First-principles data

Q: What does PBE give for the (10-10) surface of anti-CdI2-type Ti2O (space group P-3m1) (7.7 Å film)?
A: The work function is 3.59 eV.

Task: estimate the PBE result for AuCoMoTi (110) (space group P4mm) (thickness t = 4.5 Å).
Answer: work function 4.41 eV

Q: What does PBE give for the (001) surface of Nb5Sb4 (space group I4/m) (5.4 Å film)?
A: The work function is 4.42 eV.

As measured, ZrN (Fm-3m) has a work function of 3.9 eV.
Q: What does PBEsol give for the (001) surface of rock-salt ZrN (space group Fm-3m) (4.6 Å film)?
A: The work function is 2.62 eV.

Q: What does PBE give for Pt2Mo-type Ni₂Mo (110) (space group Immm) (thickness t = 10.5 Å)?
A: The work function is 4.98 eV.

Task: estimate the PBE result for a (0001) film of Mg3Au (about 8 Å thick).
Answer: work function 3.30 eV

Q: What does PBEsol give for a film with its surfaces parallel to the (100) planes of MnLaAs (thickness: approx. 8 Å, indexing: ordered cell, substitution: Pr for outermost La)?
A: The work function is 2.90 eV.

Task: estimate the PW91 result for the (10-10) surface of ScCuSi (space group P-62m) (16.4 Å film).
Answer: work function 2.83 eV

In the lab, CoPdO2 (R-3m) shows a work function of 7.8 eV (single crystal, (0001) face, scanning tunnelling microscopy).
Q: What does PBE give for delafossite CoPdO₂ (112̄0) (thickness t = 7.0 Å)?
A: The work function is 4.43 eV.

Q: What does WC give for WTaGe₄ (100) (space group Cmmm) (thickness t = 4.7 Å)?
A: The work function is 4.43 eV.

Task: estimate the LDA result for Nb₃TaN₄ (100) (space group Imm2) (thickness t = 7.3 Å).
Answer: work function 4.42 eV

Q: What does PBEsol give for Nb₂GeS (010) (space group Imm2) (thickness t = 5.2 Å)?
A: The work function is 4.24 eV.

In experiments on the (110) surface of Pt (Fm-3m), the work function is 5.4 eV ((110) face).
Task: estimate the PBE result for face-centered cubic Pt (110) (thickness t = 9.8 Å).
Answer: work function 5.23 eV

Task: estimate the LDA result for the (11-20) surface of Ag3Ge (space group P-6m2) (7.2 Å film).
Answer: work function 4.57 eV

Task: estimate the PBEsol result for a film with its surfaces parallel to the (001) planes of MoGe₂ (thickness: approx. 8 Å).
Answer: work function 4.46 eV

Q: What does LDA give for orthorhombic InS (010) (space group Pnnm) (thickness t = 10.7 Å)?
A: The work function is 4.50 eV.

Task: estimate the r2SCAN result for an atomically thin sheet of ZrTe₅ (space group Cmcm) (1 monolayer).
Answer: work function 4.40 eV

Q: What does PBEsol give for Si₂CGe (112̄0) (space group R3m) (thickness t = 7.0 Å)?
A: The work function is 4.72 eV.

Q: What does PBE give for L10 MnNi (110) (thickness t = 10.2 Å)?
A: The work function is 4.57 eV.

In experiments on NbSe2 (P63/mmc), the work function is 5.9 eV.
Q: What does PBE+D3(BJ) give for an atomically thin sheet of NbSe₂ (space group P6₃/mmc) (4L)?
A: The work function is 5.57 eV.

Task: estimate the PBE result for C16 NiZr₂ (101) (space group I4/mcm) (thickness t = 4.1 Å).
Answer: work function 3.55 eV

When TiSi2 (Fddd) is measured, the work function is 3.95 eV.
Q: What does PBEsol give for C49 TiSi₂ (001) (space group Cmcm) (thickness t = 7.2 Å)?
A: The work function is 4.33 eV.

Q: What does revPBE+D3(BJ) give for Sn-site In (In_{Sn}) in a sheet of SnO (with 25% indium)?
A: The work function is 4.28 eV.

Task: estimate the PBE result for Al₂CuRu (110) (space group Cmme) (thickness t = 8.6 Å).
Answer: work function 4.64 eV